Compound & Symmetry & Case & Theory & Remark & Result & experiment \\
\hline
Ca$_2$NiN$_2$ & C2/m & - & DFT-HSE06 & - & atomic volume 15.2 Å^3/atom & Ca2NiN2 (I4/mmm): volume = 15.56 Å³/atom (297 K, diffraction) \\
TiVO$_4$ & Pmc2$_1$ & - & DFT-PBEsol & - & magnetic moment 0.17 μB per atom & - \\
VFe5Cu2 & I4/mmm & - & rMS-RPBEl & doubtful: it includes the strain energy of another functional's geometry & formation energy from the elements 0.04 eV atom⁻¹ & - \\
YOH & F$\bar{4}$3m & constrained to the LaOH lattice & DFT-PBEsol & - & mean NN distance 2.432 angstrom; average distance from the Y site to its 8 nearest neighbors 2.432 angstrom & - \\
MgHgZn$_3$Te$_5$ & Imm2 & - & PET-MAD-S 1.6 (machine-learned potential) & - & lowest Γ-point phonon frequency excluding acoustic modes (imaginary reported as negative) 27.95 cm⁻¹ & - \\
BiGaSO$_6$ & P312 & - & DFT-r2SCAN & - & C$_{33}$ 232.8 GPa; C$_{44}$ 79.83 GPa; Poisson's ratio (Voigt–Reuss–Hill average) 0.307; polycrystalline longitudinal sound velocity 6.427 km/s; transverse wave speed c$_T$ in a polycrystalline solid 3.394 km/s; θ$_D$ from the mean sound velocity 503.3 K & - \\
Nb4GaC2As & P-6m2 & - & DFT-r2SCAN & - & formation energy from the elements -0.70 eV atom⁻¹ & - \\
ScAl$_2$ & P6/mmm & - & RPA@r²SCAN & - & formation energy from the elements -0.48 eV atom⁻¹ & ScAl2 (Fd-3m): formation enthalpy = -141.6 kJ/mol (reaction calorimetry) \\
LiLa2AuO2Te2 & P-4m2 & on the lattice of LiLa2AuO2Se2 & DFT-r2SCAN & - & electron effective mass 0.38 m₀ & - \\
HgMg$_3$S$_3$Te & P3m1 & - & DFT-PBEsol & doubtful: the gap is so narrow that the bands may be crossed or inverted & calculated energy gap 0.03 eV & - \\
Cs$_2$BaCd$_2$S$_4$ & C2/m & - & DFT-r2SCAN & doubtful & direction-averaged hole mass m$_h$ (harmonic mean) 1.672 m₀ & - \\
Co$_3$Pd$_5$ & P4/mmm & - & PBEsol+SOC & - & magnetic moment 0.92 μB per atom & - \\
C$_7$H$_4$I$_2$O & P2$_1$ & - & HSE06+D3 & - & calculated density 2.737 g/cm3; mean NN distance 1.304 angstrom; lattice parameter a 4.233 angstrom; lattice constant b 15.34 angstrom; length of lattice vector c 6.691 angstrom; ∠(a, c) of the conventional cell 89.34 ° & - \\
TeAsI & P2$_1$/m & - & CAM-B3LYP & - & calculated energy gap 3.46 eV & - \\
K2NiF4-type Sr$_2$SnO$_4$ & I4/mmm & - & PBEsol+D3(BJ) & - & calculated energy gap 2.86 eV & Sr2SnO4 (Cmce): optical gap = 4.6 eV (roughly, at an unstated temperature, by optical absorption) \\
C6H8Al2O4 & P-1 & - & HSE06+D3(BJ) & doubtful: it includes the strain energy of another functional's geometry & formation energy from the elements -0.78 eV atom⁻¹ & - \\
1:2 ordered perovskite Ba$_3$MgTa$_2$O$_9$ & - & at 3 gigapascals & HLE17 & - & electron effective mass 0.89 m₀ & - \\
La$_2$YIn$_3$Te$_6$ & C2/m & - & HSE12s & - & calculated energy gap 0.53 eV & - \\
RbScSSe & R3m & constrained to the KScSSe lattice & DFT-HSE06 & - & mean NN distance 2.781 angstrom; average distance from the Rb site to its 6 nearest neighbors 3.233 angstrom & - \\
In$_2$Ga$_2$Al$_3$Sb$_7$ & R3m & - & PET-MAD-S 1.6 (machine-learned potential) & - & lowest Γ-point phonon frequency excluding acoustic modes (imaginary reported as negative) 24.20 cm⁻¹ & - \\
HfCrIr$_2$ & P2/m & - & PBEsol+DMFT & - & maximum long-time d-shell magnetic moment in the paramagnetic phase 0.587 μB; largest instantaneous d-shell magnetic moment 2.095 μB; quasiparticle mass enhancement 1.387 & - \\
Ti$_4$CrMoNi$_2$ & P4/mmm & - & DFT-r2SCAN & doubtful: the cells may be in different spin or electronic states, so their differences needn't come from the stated change & atomic volume 14.1 Å^3/atom & - \\
Co$_3$AgNi$_4$ & P4/mmm & - & DFT-PBEsol & - & atomic volume 11.2 Å^3/atom & - \\
CePd2Zn3 & P6/mmm & - & PET-OMat-S (machine-learned potential) & - & formation energy from the elements -0.57 eV atom⁻¹ & - \\